MACE-MPA-0 (machine-learned potential) predicts that RhAl [Pm-3m] (on the lattice of RhIn) has a shear modulus (Hill average) of 29.63 GPa, a Young's modulus (Hill average) of 74.21 GPa, an elastic constant C11 of 81.01 GPa, an elastic constant C12 of 34.42 GPa, an elastic constant C44 of 34.80 GPa and a Poisson's ratio (Hill average) of 0.252.
EAM (force field) gives Fe4Pd [R-3m, rhombohedral] a shear modulus (Hill average) of 71.16 GPa, a Young's modulus (Hill average) of 189.0 GPa, an elastic constant C11 of 303.6 GPa, an elastic constant C12 of 134.2 GPa, an elastic constant C13 of 111.6 GPa and an elastic constant C33 of 324.8 GPa.
PBEsol predicts that In2NP [P-4m2, tetragonal] has a shear modulus (Hill average) of 35.63 GPa, a Young's modulus (Hill average) of 94.59 GPa, an elastic constant C11 of 152.9 GPa, an elastic constant C12 of 49.06 GPa, an elastic constant C13 of 74.98 GPa and an elastic constant C33 of 118.0 GPa.
PET-OMat-S (machine-learned potential) gives Cu2Sc2S3Se [C2, monoclinic] a shear modulus (Hill average) of 11.99 GPa and a Young's modulus (Hill average) of 33.94 GPa.
PET-MAD-S 1.6 (machine-learned potential) predicts that Nb4AsP3 [C2] has a shear modulus (Hill average) of 97.32 GPa and a Young's modulus (Hill average) of 244.6 GPa.
MACE-MPA-0 (machine-learned potential) predicts that Sn3N4 [P31c] has a shear modulus (Hill average) of 40.39 GPa, a Young's modulus (Hill average) of 108.2 GPa, an elastic constant C11 of 166.2 GPa, an elastic constant C12 of 85.54 GPa, an elastic constant C13 of 81.78 GPa and an elastic constant C33 of 181.0 GPa. As measured, Sn3N4 (γ, spinel, Fd-3m) has a shear modulus of 64 GPa (nanoindentation).
MACE-MPA-0 (machine-learned potential) gives LuTlSSe [R3m] a shear modulus (Hill average) of 25.91 GPa, a Young's modulus (Hill average) of 63.84 GPa, an elastic constant C11 of 77.41 GPa, an elastic constant C12 of 19.85 GPa, an elastic constant C13 of 21.24 GPa and an elastic constant C33 of 77.57 GPa.
PET-OMat-S (machine-learned potential) gives CaTa2O6 [P42/mnm] a shear modulus (Hill average) of 77.29 GPa, a Young's modulus (Hill average) of 201.8 GPa, an elastic constant C11 of 233.1 GPa, an elastic constant C12 of 153.6 GPa, an elastic constant C13 of 105.6 GPa and an elastic constant C33 of 373.4 GPa.
SevenNet-0 (machine-learned potential) predicts that In4P2AsSb [P-42m, tetragonal] has a shear modulus (Hill average) of 16.08 GPa, a Young's modulus (Hill average) of 43.03 GPa, an elastic constant C11 of 62.77 GPa, an elastic constant C12 of 35.72 GPa, an elastic constant C13 of 34.95 GPa and an elastic constant C33 of 61.77 GPa.
PET-OMat-S (machine-learned potential) predicts that Pt2CoNi [I-4m2, tetragonal] has a shear modulus (Hill average) of 78.31 GPa, a Young's modulus (Hill average) of 206.0 GPa, an elastic constant C11 of 244.1 GPa, an elastic constant C12 of 157.5 GPa, an elastic constant C13 of 149.0 GPa and an elastic constant C33 of 276.2 GPa.
PET-MAD-S 1.6+D3(BJ) (machine-learned potential) gives YSc2N3 [Immm, orthorhombic] a shear modulus (Hill average) of 147.1 GPa and a Young's modulus (Hill average) of 345.7 GPa.
SevenNet-0 (machine-learned potential) predicts that Cd3F2Br4 [I4/mmm, tetragonal] has a shear modulus (Hill average) of 7.99 GPa, a Young's modulus (Hill average) of 21.73 GPa, an elastic constant C11 of 38.06 GPa, an elastic constant C12 of 20.73 GPa, an elastic constant C13 of 10.71 GPa and an elastic constant C33 of 78.55 GPa.
SevenNet-l3i5+D3(BJ) (machine-learned potential) gives ZrSi5N8 [R-3m, rhombohedral] a shear modulus (Hill average) of 172.3 GPa, a Young's modulus (Hill average) of 426.3 GPa, an elastic constant C11 of 522.2 GPa, an elastic constant C12 of 163.8 GPa, an elastic constant C13 of 139.5 GPa and an elastic constant C33 of 502.4 GPa.
MEAM (force field) predicts that Fe9Co5Ni2 [P4/mmm, tetragonal] has a shear modulus (Hill average) of 67.05 GPa, a Young's modulus (Hill average) of 181.2 GPa, an elastic constant C11 of 230.4 GPa, an elastic constant C12 of 188.6 GPa, an elastic constant C13 of 191.0 GPa and an elastic constant C33 of 228.9 GPa.
PBE predicts that YH2Cl [P6/mmm, hexagonal] has a shear modulus (Hill average) of 23.94 GPa, a Young's modulus (Hill average) of 62.86 GPa, an elastic constant C11 of 114.4 GPa, an elastic constant C12 of 31.08 GPa and an elastic constant C13 of 1.68 GPa.
LDA predicts that β-Cu2HgI4 has a shear modulus (Hill average) of 10.22 GPa, a Young's modulus (Hill average) of 27.98 GPa, an elastic constant C11 of 48.75 GPa, an elastic constant C12 of 37.67 GPa and an elastic constant C13 of 30.52 GPa.
LDA gives rhombohedral GeSe a shear modulus (Hill average) of 37.79 GPa, a Young's modulus (Hill average) of 92.31 GPa, an elastic constant C11 of 128.3 GPa, an elastic constant C12 of 26.84 GPa and an elastic constant C13 of 35.01 GPa.
PET-OMat-S (machine-learned potential) predicts that Sc5InAlN7 [Cm, monoclinic] has a shear modulus (Hill average) of 127.7 GPa, a Young's modulus (Hill average) of 313.0 GPa, a Poisson's ratio (Hill average) of 0.226, a longitudinal speed of sound in a polycrystal of 8.612 km/s, a transverse speed of sound in a polycrystal of 5.125 km/s and an elastic Debye temperature of 751.9 K.
SevenNet-l3i5 (machine-learned potential) gives KLi2AsO4 [I-42m, tetragonal] a shear modulus (Hill average) of 28.54 GPa, a Young's modulus (Hill average) of 71.94 GPa, an elastic constant C11 of 98.27 GPa, an elastic constant C12 of 41.50 GPa, an elastic constant C13 of 31.67 GPa and an elastic constant C33 of 60.67 GPa.
PET-MAD-S 1.6 (machine-learned potential) gives Hf3TiAl2C2 [P3m1, trigonal] a shear modulus (Hill average) of 113.3 GPa, a Young's modulus (Hill average) of 264.5 GPa, an elastic constant C11 of 294.1 GPa, an elastic constant C12 of 48.38 GPa, an elastic constant C13 of 65.36 GPa and an elastic constant C33 of 245.1 GPa.
MACE-MPA-0 (machine-learned potential) gives KSbO3 [Pm-3m, cubic] (at 2 GPa) a shear modulus (Hill average) of 101.9 GPa, a Young's modulus (Hill average) of 248.4 GPa, a Poisson's ratio (Hill average) of 0.219, a longitudinal speed of sound in a polycrystal of 7.255 km/s, a transverse speed of sound in a polycrystal of 4.353 km/s and an elastic Debye temperature of 611.3 K.
PBE predicts that wurtzite CdS [P63mc, hexagonal] has a shear modulus (Hill average) of 17.27 GPa, a Young's modulus (Hill average) of 46.76 GPa, an elastic constant C11 of 77.89 GPa, an elastic constant C12 of 44.45 GPa and an elastic constant C13 of 37.28 GPa. As measured, it has a shear modulus of 15 GPa, a Young's modulus of 45 GPa, a C11 of 85.65 GPa (hexagonal, single crystal, 298 K), a C12 of 58.1 GPa (hexagonal, single crystal) and a C13 of 51 GPa.
PET-OMAD-S+D3(BJ) (machine-learned potential) gives LiInW2O8 [P2, monoclinic] a shear modulus (Hill average) of 50.06 GPa, a Young's modulus (Hill average) of 131.4 GPa, a Poisson's ratio (Hill average) of 0.313, a longitudinal speed of sound in a polycrystal of 4.942 km/s, a transverse speed of sound in a polycrystal of 2.579 km/s and an elastic Debye temperature of 382.2 K.
PET-MAD-S 1.6 (machine-learned potential) predicts that YSc2Ga2N5 [R-3m, rhombohedral] has a shear modulus (Hill average) of 95.57 GPa, a Young's modulus (Hill average) of 247.8 GPa, an elastic constant C11 of 387.0 GPa, an elastic constant C12 of 139.3 GPa, an elastic constant C13 of 92.62 GPa and an elastic constant C33 of 401.8 GPa.